Calculated properties

PBEsol run on PbGa2ZnN4 (Pmm2) finished: shear modulus (Hill average) = 71.90 GPa, Young's modulus (Hill average) = 186.0 GPa, Poisson's ratio (Hill average) = 0.293, longitudinal speed of sound in a polycrystal = 5.712 km/s, transverse speed of sound in a polycrystal = 3.089 km/s, elastic Debye temperature = 437.7 K
SevenNet-0 (machine-learned potential) run on BaRuIrGe2 (I-4m2) finished: shear modulus (Hill average) = 24.37 GPa, Young's modulus (Hill average) = 64.36 GPa, elastic constant C11 = 111.0 GPa, elastic constant C12 = 58.46 GPa, elastic constant C13 = 44.30 GPa, elastic constant C33 = 59.69 GPa
MACE-MPA-0 (machine-learned potential) run on TiAg2Rb2Se4 (C222) finished: shear modulus (Hill average) = 8.91 GPa, Young's modulus (Hill average) = 23.12 GPa, Poisson's ratio (Hill average) = 0.298, longitudinal speed of sound in a polycrystal = 2.616 km/s, transverse speed of sound in a polycrystal = 1.403 km/s, elastic Debye temperature = 149.2 K
PBEsol run on macedonite (TiPbO3) finished: shear modulus (Hill average) = 46.91 GPa, Young's modulus (Hill average) = 118.1 GPa, elastic constant C11 = 250.6 GPa, elastic constant C12 = 104.8 GPa, elastic constant C13 = 75.36 GPa, elastic constant C33 = 51.92 GPa; vs experimental value: Young's modulus 81 GPa (298 K), C11 235 GPa (perovskite, 300 K, Brillouin scattering), C12 90 GPa (tetragonal), C13 70 GPa (tetragonal), C33 66 GPa (tetragonal)
MACE-MPA-0 (machine-learned potential) run on Al4AuMg (C2/m) finished: shear modulus (Hill average) = 13.75 GPa, Young's modulus (Hill average) = 38.95 GPa, Poisson's ratio (Hill average) = 0.416, longitudinal speed of sound in a polycrystal = 4.253 km/s, transverse speed of sound in a polycrystal = 1.609 km/s, elastic Debye temperature = 210.7 K
PBEsol run on Rb2KCu3Cl6 (C2/m) finished: shear modulus (Hill average) = 1.30 GPa, Young's modulus (Hill average) = 3.74 GPa, highest zone-centre vibration of the computed cell = 426.5 cm⁻¹, energy of mixing from KCuCl2 and RbCuCl2 in the R-3m structure = 0.385 meV/atom, Poisson's ratio (Hill average) = 0.439, longitudinal speed of sound in a polycrystal = 2.320 km/s
GFN1-xTB (tight binding) run on In7NP6 (I-4m2) finished: shear modulus (Hill average) = 24.44 GPa, Young's modulus (Hill average) = 65.40 GPa, elastic constant C11 = 107.6 GPa, elastic constant C12 = 41.34 GPa, elastic constant C13 = 54.56 GPa, elastic constant C33 = 89.65 GPa
PET-MAD-S 1.6 (machine-learned potential) run on InSrCsBr6 (P312) finished: shear modulus (Hill average) = 4.15 GPa, Young's modulus (Hill average) = 11.31 GPa, elastic constant C11 = 22.40 GPa, elastic constant C12 = 15.02 GPa, elastic constant C13 = 10.60 GPa, elastic constant C33 = 13.82 GPa
EAM (force field) run on CoMo3 (Pm-3n) finished: shear modulus (Hill average) = 95.37 GPa, Young's modulus (Hill average) = 247.5 GPa, elastic constant C11 = 389.8 GPa, elastic constant C12 = 110.8 GPa, elastic constant C44 = 73.62 GPa, Poisson's ratio (Hill average) = 0.298
PET-OMAD-S (machine-learned potential) run on ZrSnI5Cl (P1) finished: shear modulus (Hill average) = 8.57 GPa, Young's modulus (Hill average) = 21.19 GPa, highest zone-centre vibration of the computed cell = 314.4 cm⁻¹, energy of mixing from SnZrCl6 and SnZrI6 in the R-3 structure = 2.115 meV/atom, Poisson's ratio (Hill average) = 0.237, longitudinal speed of sound in a polycrystal = 2.254 km/s
PET-MAD-S 1.6 (machine-learned potential) run on GaY2La (P4/mmm) finished: shear modulus (Hill average) = 21.64 GPa, Young's modulus (Hill average) = 55.75 GPa, elastic constant C11 = 65.09 GPa, elastic constant C12 = 25.92 GPa, elastic constant C13 = 37.47 GPa, elastic constant C33 = 64.38 GPa
PET-OMat-S (machine-learned potential) run on IrKS2 (P-3m1) finished: shear modulus (Hill average) = 39.85 GPa, Young's modulus (Hill average) = 100.2 GPa, elastic constant C11 = 153.4 GPa, elastic constant C12 = 41.76 GPa, elastic constant C13 = 35.84 GPa, elastic constant C33 = 100.9 GPa
PET-OMat-S (machine-learned potential) run on Ta2RhRu (P4/mmm) finished: shear modulus (Hill average) = 61.23 GPa, Young's modulus (Hill average) = 169.0 GPa, elastic constant C11 = 335.6 GPa, elastic constant C12 = 172.9 GPa, elastic constant C13 = 182.2 GPa, elastic constant C33 = 372.9 GPa
PBEsol run on ordered KMg0.5Cd0.5Bi (P-4m2) finished: shear modulus (Hill average) = 12.21 GPa, Young's modulus (Hill average) = 30.78 GPa, elastic constant C11 = 48.42 GPa, elastic constant C12 = 9.51 GPa, elastic constant C13 = 12.24 GPa, elastic constant C33 = 31.11 GPa
PET-OMAD-S (machine-learned potential) run on SnLa3 (Pm-3m) finished: shear modulus (Hill average) = 20.70 GPa, Young's modulus (Hill average) = 54.15 GPa, elastic constant C11 = 67.55 GPa, elastic constant C12 = 36.65 GPa, elastic constant C44 = 25.19 GPa, highest zone-centre vibration of the computed cell = 109.0 cm⁻¹
PET-OMat-S (machine-learned potential) run on CaAsPN4 (Cc) finished: shear modulus (Hill average) = 43.37 GPa, Young's modulus (Hill average) = 108.4 GPa, highest zone-centre vibration of the computed cell = 1008 cm⁻¹, energy of mixing from CaP2N4 and CaAs2N4 in the Cc structure = 17.78 meV/atom, Poisson's ratio (Hill average) = 0.250, longitudinal speed of sound in a polycrystal = 5.963 km/s